Simulation summary

GaAlN2 (space group P3m1), +0.5% biaxial strain in the (0001) plane by PBEsol => unit-cell parameter a 3.163 Å, c lattice constant 10.16 Å, density ρ 4.704 g/cc, mean nearest-neighbor separation 1.915 Å, shortest bond length from Ga to its first coordination sphere 1.936 Å, distance from Ga to its farthest first-shell neighbor 1.966 Å
zinc-blende AlN by LDA (remark: without LO-TO splitting) => highest phonon wavenumber at q = 0 (without LO–TO splitting) 668 cm⁻¹; vs expt.: AlN (F-43m): highest zone-centre phonon 646 cm⁻¹ (film, infrared spectroscopic ellipsometry)
Mg3FeB8 (space group Cmmm) by PBE => calculated energy gap 0.00 eV
β′-AuZn, biaxial ε_∥ = -1%, (001) plane by PBE => density ρ 13.43 g/cc, mean nearest-neighbor separation 2.762 Å, shortest bond length from Zn to its first coordination sphere 2.762 Å, distance from Zn to its farthest first-shell neighbor 2.762 Å, out-of-plane strain ε_⊥ for the (001) orientation 2.041 %
GaAlAs2 (space group Cm), -1.5% uniaxial strain along [100] by PBEsol => cell volume per atom 22.8 Å3/atom
SnSiGe2 (space group P-4m2) by PET-OMAD-S (machine-learned potential) => C44 35.88 GPa
Ti3InN4 (space group Pm-3m) by PBE => formation energy from the elements -1.01 eV atom⁻¹
ordered PbSn0.5Ge0.5 (space group P-4m2) by PBEsol => density of states within about 0.2 eV of the Fermi energy 0.203 states/eV per atom, Fermi-surface average of v_F 6.899 10⁵ m/s
YGaN2 (space group R-3m) by GW (G₀W₀@PBE) => calculated E_g^dir 2.446 eV
Ga2NAs (space group P3m1), constrained to the Ga2NP lattice by MACE-MPA-0 (machine-learned potential) => bulk modulus B 100 GPa
ordered Si0.5Ge0.5 (space group P3m1), uniaxial [1-100] strain of -1% by HSE06@PBE => calculated E_g^dir 1.178 eV
K2NaScF6 (space group I4/mmm) by PET-OMAD-S (machine-learned potential) => cell volume per atom 15.2 Å3/atom; vs expt.: K2NaScF6 (Fm-3m): volume 15.20 Å³/atom (diffraction)